At the PBE+D3 level, cubic Na4I3Cl in Pm-3m shows a calculated band-gap energy of 3.78 eV.
At the GFN1-xTB (tight binding) level, trigonal SnGe3 in P-3m1 (biaxial ε_∥ = -0.8%, (0001) plane) shows a volume of 26.0 Å^3/atom.
According to DFT (PBEsol), monoclinic H12CrAs4Cl2I in C2/m has a largest local spin magnetic moment μ_spin of 2.741 μB.
At the PBE+D3(BJ) level, trigonal In4Ga4SSe7 in P3m1 shows a calculated lowest direct bandgap of 0.481 eV.
According to SevenNet-l3i5 (machine-learned potential), tetragonal CoNiAl in I4mm (uniaxial strain ε = -1.5% along [110]) (remark: doubtful: it relaxed to a cell whose proportions differ from the given one's by over 8%) has a strain energy of 1.225 meV/atom and a tension-positive uniaxial stress of -2.262 GPa.
At the DFT (PBEsol) level, orthorhombic V2Se5 in Pbam shows a formation energy of -0.32 eV atom⁻¹.
According to DFT (PBEsol), orthorhombic Co3NiSi8 in Pmmm (under biaxial strain of +3% in the (001) plane, other dimensions fixed) has a strain energy of 28.50 meV/atom and an average in-plane stress (σ_xx + σ_yy)/2 (tensile > 0) of 11.22 GPa.
At the DFT (PBE) level, rhombohedral NaLiAs2F12 in R-3m (under an applied pressure of 6 GPa) shows a length of lattice vector a of 5.262 Å, a lattice constant c of 26.98 Å, a mass density of 3.141 g/cm3, a mean nearest-neighbour (NN) spacing of 1.786 Å, a minimum first-shell distance around F of 1.750 Å and a largest F–ligand distance in the first coordination shell of 1.753 Å.
According to PET-OMAD-S (machine-learned potential), zinc-blende GaN in F-43m (+1% biaxial strain in the (110) plane) has a strain energy of 2.650 meV/atom and an average in-plane stress (σ_xx + σ_yy)/2 (tensile > 0) of 3.706 GPa.
At the DFT (PBE) level, tetragonal Fe2CoZn in P4/mmm (lattice parameters set to Fe2CoAl values) shows a bulk elastic modulus of 167 GPa.
According to DFT (LDA), a 2D sheet of InGaTe2 (remark: doubtful) has an electron affinity (EA) of 4.17 eV.
According to WC, monoclinic YScInN3 in C2/m (under an applied pressure of 4 GPa) (remark: doubtful) has an orientationally averaged effective hole mass (harmonic average) of 0.577 mₑ.
According to DFT (PBE), rhombohedral Li2NbOsO6 in R-3 (remark: doubtful: it includes the strain energy of another functional's geometry) has a formation energy of -1.93 eV atom⁻¹.
At the DFT (PBE) level, Y2Sc3InN6 in Cm (-3.6% biaxial strain in the (001) plane, other dimensions held) shows an orientationally averaged effective hole mass (harmonic average) of 0.399 mₑ, a strain energy of 49.85 meV/atom and an average in-plane stress (σ_xx + σ_yy)/2 (tensile > 0) of -18.42 GPa.
At the DFT (PBEsol) level, trigonal AlInGa2O6 in P-3m1 shows a conduction-band effective mass of 0.24 mₑ.
According to DFT (LDA), fluorite-type CoSi2 has a volume of 12.3 Å^3/atom. In experiments on it, the volume is 12.87 Å³/atom (diffraction).
According to PBE+U, hexagonal Eu4Au9Cd13 in P-6m2 has a largest local spin magnetic moment μ_spin of 6.750 μB.
At the r2SCAN+rVV10 level, moncheite (PtTe2) shows a volume of 25.1 Å^3/atom. Experimentally, it has a volume of 24.43 Å³/atom (diffraction).
At the DFT (PBEsol) level, Ge3Si in P3m1 (+2.4% uniaxial strain along [1-100], other dimensions held) shows a mean nearest-neighbour (NN) spacing of 2.440 Å, a minimum first-shell distance around Ge of 2.425 Å and a largest Ge–ligand distance in the first coordination shell of 2.481 Å.
According to HSE06@PBE, rhombohedral InGaO3 in R3c has a calculated lowest direct bandgap of 3.000 eV. Experiment gives InGaO3 (β-Ga2O3 type, C2/m) a band gap of 3.3 eV (approximate).
At the DFT (PBEsol) level, trigonal Cd5MgS2Se4 in P3m1 shows a conduction-band effective mass of 0.10 mₑ.
According to DFT (PBE), tetragonal ScSr2VO6 in P4/mmm has a length of lattice vector a of 4.014 Å, a lattice constant c of 7.915 Å, a mass density of 4.780 g/cm3 and a mean nearest-neighbour (NN) spacing of 2.098 Å.
At the DFT (r2SCAN) level, trigonal PbCdS2 in P3m1 (under an applied pressure of 1 GPa) (remark: doubtful) shows an orientationally averaged effective hole mass (harmonic average) of 0.684 mₑ.
At the MACE-MPA-0 (machine-learned potential) level, orthorhombic MnFePt2 in Pmmm (uniaxial strain ε = -1.6% along [010]) shows a volume of 14.4 Å^3/atom.
According to CHGNet 0.3.0 (machine-learned potential), Cu2InGaSe4 in I-4 (-1.5% biaxial strain in the (001) plane) has a volume of 23.8 Å^3/atom.
According to DFT (r2SCAN), orthorhombic HgZnO2 in Cmmm has a mass density of 8.110 g/cm3, a mean nearest-neighbour (NN) spacing of 2.035 Å, a length of lattice vector a of 7.883 Å, a unit-cell edge length b of 9.216 Å, a lattice constant c of 3.359 Å and a mean Hg-site bond distance (CN = 4) of 2.272 Å.
At the TPSS level, trigonal GeInSb3Te7 in P3m1 shows a mean density of states in a window of roughly ±0.4 eV centred on E_F of 0.180 states/eV per atom.
According to DFT (PBE), orthorhombic KSn3P3 in Pnma (uniaxial strain ε = -2.4% along [010]) has a length of lattice vector a of 10.54 Å, a unit-cell edge length b of 3.910 Å, a lattice constant c of 19.94 Å, a mass density of 3.948 g/cm3, a mean nearest-neighbour (NN) spacing of 2.673 Å and a minimum first-shell distance around K of 3.317 Å.
At the hybrid DFT (HSE06) level, orthorhombic Al4P2AsSb in Amm2 shows a calculated band-gap energy of 1.20 eV.
According to PET-OMat-S (machine-learned potential), rhombohedral Li16Nb2N8O in R-3 (biaxial ε_∥ = -1.5%, (11-20) plane) has a volume of 9.5 Å^3/atom.
According to DFT (PBEsol), hexagonal Ge3Si3N8 in P-6 (uniaxial strain ε = +1.5% along [1-100]) has a strain energy of 1.870 meV/atom and a tension-positive uniaxial stress of 3.805 GPa.
According to DFT (r2SCAN), fluorite-type Al2Cu has a mean density of states in a window of roughly ±0.2 eV centred on E_F of 0.273 states/eV per atom and a mean Fermi speed of 11.86 10⁵ m/s.